Benchmark for Mg2FeH6 (Fm-3m)

### Density
| source | value | notes |
|---|---|---|
| DFT-PBEsol | 2.885 g/cm³ | calculated |
| DFT-r2SCAN | 2.85 g/cm³ | calculated |
| HSEsol | 2.93 g/cm³ | calculated |
| DFT-HSE06 | 2.892 g/cm³ | calculated |
| DFT-PBE | 2.8 g/cm³ | calculated |
| lab | 2.72 g/cm³ | - |
| lab | 2.74 g/cm³ | - |
| lab | 2.76 g/cm³ | - |

### Thermal expansion at 300 K
| source | value | notes |
|---|---|---|
| DFT-PBEsol | 17.71 10⁻⁶/K | calculated |
| PET-OMAD-S (machine-learned potential) | 26.91 10⁻⁶/K | calculated |
| lab | 19.5 10⁻⁶/K | powder, 295 K, high-temperature X-ray diffraction |

### Bulk modulus
| source | value | notes |
|---|---|---|
| DFT-PBEsol | 84.6 GPa | calculated |
| DFT-r2SCAN | 85 GPa | calculated |
| DFT-PBE | 79 GPa | calculated |
| PET-OMAD-S (machine-learned potential) | 77.46 GPa | calculated |
| lab | 75.4 GPa | powder, high-pressure synchrotron X-ray diffraction |